PET-MAD-S 1.6 (machine-learned potential) gives MoSiAs [P4/nmm] (remark: without LO-TO splitting) a maximum zone-center phonon frequency (no LO-TO splitting) of 485 cm-1.

As measured, Si0.5Ge0.5 (diamond-type random alloy, Fd-3m) has a highest zone-centre phonon of 490 cm⁻¹ (film, 300 K, Raman scattering). PET-OMAD-S (machine-learned potential) gives zinc-blende SiGe (remark: without LO-TO splitting) a maximum zone-center phonon frequency (no LO-TO splitting) of 403 cm-1.

GGA-PBEsol predicts that ScInAlN3 [P3m1] (remark: without LO-TO splitting) has a maximum zone-center phonon frequency (no LO-TO splitting) of 663 cm-1.

LDA gives CuIr [P4/mmm] (remark: without LO-TO splitting) a maximum zone-center phonon frequency (no LO-TO splitting) of 259 cm-1.

GGA-PBEsol predicts that CsCl-type RuSi (remark: without LO-TO splitting) has a maximum zone-center phonon frequency (no LO-TO splitting) of 240 cm-1.

PET-OMAD-S (machine-learned potential) predicts that AlB2-type NbB2 [P6/mmm] (remark: without LO-TO splitting) has a maximum zone-center phonon frequency (no LO-TO splitting) of 764 cm-1.

MACE-MPA-0 (machine-learned potential) predicts that Ru2GeTi [P4/mmm] (remark: without LO-TO splitting) has a maximum zone-center phonon frequency (no LO-TO splitting) of 284 cm-1.

GGA-PBEsol gives CsCl-type LaCd [Pm-3m] (remark: without LO-TO splitting) a maximum zone-center phonon frequency (no LO-TO splitting) of 104 cm-1.

PET-MAD-S 1.6 (machine-learned potential) predicts that α-Ti (+1.6% biaxial strain parallel to (0001)) (remark: without LO-TO splitting) has a maximum zone-center phonon frequency (no LO-TO splitting) of 196 cm-1.

GGA-PBEsol predicts that Sr2PdO3 [Immm] (remark: without LO-TO splitting) has a maximum zone-center phonon frequency (no LO-TO splitting) of 648 cm-1.

GGA-PBEsol predicts that MgZn2SSe2 [I-4m2] (remark: without LO-TO splitting) has a maximum zone-center phonon frequency (no LO-TO splitting) of 339 cm-1.

r²SCAN gives GaAlN2 [P4/mmm] (-1% uniaxial strain along [001]) (remark: without LO-TO splitting) a maximum zone-center phonon frequency (no LO-TO splitting) of 696 cm-1.